Crystal & Symmetry & Case & Theory & Remark & Volume [Å^3/atom] & measured \\
\hline
Bi3Ba6N2 & I4/mmm, no. 139 & uniaxial strain ∥ [110]: -2% & DFT-r2SCAN & - & 37.4 & - \\
HfPd4Ga3 & R-3m & - & DFT-PBEsol & - & 15.2 & - \\
Ag2NiY3 & P4/mmm, no. 123 & - & DFT-r2SCAN & - & 22.2 & - \\
Zn2PdAgTi8 & I4/mmm, no. 139 & - & DFT-PBEsol & - & 15.9 & - \\
Ni3Co & P-6m2, no. 187 & +1.5% biaxial strain parallel to (0001) & r2SCAN+rVV10 & - & 10.7 & - \\
C2Cl4N3Bi & Cmcm & - & rVV10 & - & 20.5 & - \\
Cu2SrSiS4 & P-42c, no. 112 & - & DFT-r2SCAN & - & 21.2 & - \\
Mn2FeInN & P4/mmm & - & DFT (LDA) & doubtful & 10.8 & - \\
Y2C electride & R-3m & - & BEEF-vdW & - & 22.9 & volume 22.71 Å³/atom (diffraction) \\
BeZn5S4Te2 & P3m1 & - & DFT-r2SCAN & - & 21.5 & - \\
Mo3NbSe7Te & P3m1, no. 156 & - & r2SCAN+D3(BJ) & - & 21.4 & - \\
CaPb4O5 & I4/m, no. 87 & - & DFT-r2SCAN & - & 18.5 & - \\